Calculated properties

| compound | symmetry | expt. | functional | volume per atom [A^3/atom] |
|---|---|---|---|---|
| TiTaSi4 | Amm2 | - | DFT (r2SCAN) | 14.4 |
| Ni2GeSi | Pmc21 | - | MACE-MPA-0 (machine-learned potential) | 12.9 |
| BaSnHf2O6 | P4/mmm | - | MACE-MPA-0 (machine-learned potential) | 14.6 |
| titanium(IV) oxide-II | Pbcn | TiO2 (P42/mnm): volume 10.38 Å³/atom (diffraction) | SevenNet-0 (machine-learned potential) | 10.5 |
| YSc4AlIn2N8 | Pm | - | DFT (PBEsol) | 11.6 |
| NbMoSe3S | P3m1 | - | PBE+D3(BJ) | 19.7 |
| GaAlP2 | P3m1 | - | DFT (r2SCAN) | 20.4 |
| TiTaC2 | P2/m | - | PET-OMAD-S (machine-learned potential) | 10.4 |
| yttrium dodecaboride (YB12) | Fm-3m | volume 8.11 Å³/atom (diffraction) | PET-OMat-S (machine-learned potential) | 8.1 |
| In2Al5AsSb4P2 | Cm | - | DFT (PBEsol) | 26.7 |
| HfZr2Se5Te | Cm | - | PBE+D3(BJ) | 25.0 |
| Pt3Te4S2 | R3 | - | PET-OMat-S (machine-learned potential) | 23.9 |
| SiO2 | Pna21 | SiO2 (P3221): volume 13.03 Å³/atom (diffraction) | MACE-MPA-0 (machine-learned potential) | 15.7 |
| In3Al2As5 | Imm2 | - | DFT (PBE) | 27.0 |
| Ta2Nb4O15 | Cm | - | DFT (PBEsol) | 12.7 |
| SnGeBi4S8 | C2/m | - | rVV10 | 25.9 |